Computed values

Ga-Pb compound GaPb₃ in Fm3̄m / PBEsol / cell volume per atom: 27.5 Å^3/atom
rock-salt LiBr in Fm3̄m / MACE-MPA-0+D3(BJ) (machine-learned potential) / cell volume per atom: 19.7 Å^3/atom; vs observed: volume 20.81 Å³/atom (diffraction)
Sn₄S₅Se₃ in P3m1, under biaxial strain of +2% in the (0001) plane / PBE+D3(BJ) / cell volume per atom: 24.2 Å^3/atom
GaAl₂BN₄ in Pmm2 / LDA / cell volume per atom: 9.2 Å^3/atom